Computed values

* dwornikite (H2NiSO5): PBE highest spin moment of any atom 1.637 μB
* Ca2TiMnO6 (calcium titanium manganese oxide) (P4/mmm, No. 123), at 12 gigapascals: LDA (remark: not the ground state) highest spin moment of any atom 2.428 μB
* Ba2MnInF9 (barium manganese indium fluoride) (P21, No. 4): PBE+U highest spin moment of any atom 4.660 μB
* CoZnO2 (cobalt zinc oxide) (P-4m2, No. 115): PBEsol highest spin moment of any atom 2.096 μB
* CrSBr (chromium sulfide bromide), freestanding sheet, -2.4% in-plane uniaxial strain perpendicular to the shortest lattice vector: HSE06 highest spin moment of any atom 2.849 μB
* Mn2SSe (C2/m), +1.6% uniaxial strain along [001]: WC+SOC highest spin moment of any atom 4.083 μB
* Cr5P4I4 (P3m1), +3% biaxial strain in the (0001) plane: HSE06 highest spin moment of any atom 3.060 μB
* Na3Li2FeO4 (sodium lithium iron oxide) (Pmn21, No. 31): PBE+U highest spin moment of any atom 4.140 μB
* Sr2TiRuO6 (P4/mmm): HSEsol highest spin moment of any atom 1.408 μB
* ilmenite NiTiO3 (R-3), +2.4% uniaxial strain along [1-100], other dimensions held: PBE+U highest spin moment of any atom 1.751 μB [expt.: unstrained NiTiO3 (trigonal, R-3): ordered moment = 2.2 μB (for Ni, 4.2 K)]
* Ge2V2Te5 (P-3m1, No. 164), P-3m1 chemical order, 43% hetero-pairs: HSEsol highest spin moment of any atom 2.495 μB
* BaMnAsCl (Cm), +3.6% biaxial strain in the (001) plane: rev-vdW-DF2 highest spin moment of any atom 4.088 μB, E(ε) − E(0) 14.47 meV/atom, average of the two in-plane principal stresses (tension taken as positive) 2.196 GPa
* HgFeAl4Se8 (F-43m): r2SCAN highest spin moment of any atom 3.311 μB
* ilmenite-type SnMnO3 (R-3): LDA (remark: not the ground state) highest spin moment of any atom 4.062 μB
* NiAs2O6 (P-31m, No. 162), (0001) biaxial strain, ε = +1%: LDA+U highest spin moment of any atom 1.815 μB [expt.: unstrained NiAs2O6 (P-31m): ordered moment = 2.11 μB (for Ni, neutron powder diffraction)]
* MgNiCl4 (magnesium nickel chloride), freestanding sheet: PBE highest spin moment of any atom 1.464 μB